PET-MAD-S 1.6 (machine-learned potential) predicts that Sc5InN6 (P2/m) has an energy of formation of -1.84 eV/atom.
PET-OMat-S (machine-learned potential) predicts that Ag8Al (C2/m) has an energy of formation of -0.04 eV/atom.
As measured, TeO2 (Pbca) at ambient pressure has an optical gap of 3.7 eV (optical absorption). HSE06+D3 predicts that beta-TeO2 (Pbca) (at 4 GPa) has a calculated smallest direct gap of 3.238 eV.
vdW-DF-cx+U+SOC gives SbAlO3 (R3m) a calculated band gap of 3.13 eV.